{"formula": "K2PdH4", "sg": "#139", "xc": "DFT-PBEsol", "calculated direct band gap [eV]": 2.623}
{"formula": "HgSiN2", "sg": "#166", "case": "at p = 2.5 GPa", "xc": "DFT-PBE", "enthalpy relative to the I-42d phase [meV atom⁻¹]": 435.4}
{"formula": "SiGe", "sg": "#6", "case": "-3% axial strain in the [001] direction", "xc": "GFN1-xTB (tight binding)", "elastic strain energy [meV atom⁻¹]": 6.939, "stress along the uniaxial loading direction (positive for tension) [GPa]": -3.164}
{"formula": "hafnium titanate (HfTiO4)", "sg": "#59", "case": "at p = 4 GPa", "xc": "DFT-PBEsol", "V/N [A^3/atom]": 10}
{"formula": "Cd4SSe3", "sg": "#47", "xc": "DFT (LDA)", "remark": "doubtful", "electronic density of states near the Fermi level (within about 0.2 eV) [states/eV per atom]": 0.191}
{"formula": "WMoO6", "sg": "#123", "xc": "PET-MAD-S 1.6 (machine-learned potential)", "V/N [A^3/atom]": 14}
{"formula": "YSc4GaN6", "sg": "#5", "xc": "DFT-PBE", "formation energy from the elements [eV/atom]": -1.5}
{"formula": "WCu", "sg": "#166", "xc": "MACE-MPA-0 (machine-learned potential)", "formation energy from the elements [eV/atom]": 0.4}
{"formula": "CoCu5", "sg": "#123", "xc": "DFT-r2SCAN", "V/N [A^3/atom]": 11}
{"formula": "Zr3HfO8", "sg": "#123", "case": "at p = 4.5 GPa", "xc": "PBE+rVV10L", "effective mass of electrons [m_e]": 0.82}
{"formula": "antifluorite rubidium sulfide", "sg": "#225", "case": "at p = 6 GPa", "xc": "GW (G0W0 from LDA)", "calculated direct band gap [eV]": 4.646}
{"formula": "Ba2HfZrTe6", "sg": "#164", "case": "at p = 3 GPa", "xc": "DFT-PBE", "relative volume variation [%]": -7.563}
{"formula": "Co5Pd", "sg": "Amm2", "xc": "MEAM (force field)", "remark": "without LO-TO splitting", "highest phonon wavenumber at q = 0 (without LO–TO splitting) [cm^-1]": 336}
{"formula": "ZB indium phosphide", "lab value": "volume 25.03 Å³/atom (diffraction)", "xc": "SevenNet-0 (machine-learned potential)", "V/N [A^3/atom]": 26}
{"formula": "TiNbSi2", "sg": "#71", "xc": "DFT-PBEsol", "longest Nb–X distance (X = first-shell neighbor) [Å]": 2.900}
{"formula": "Ge3Si3N8", "sg": "Pm", "xc": "DFT-r2SCAN", "V/N [A^3/atom]": 11}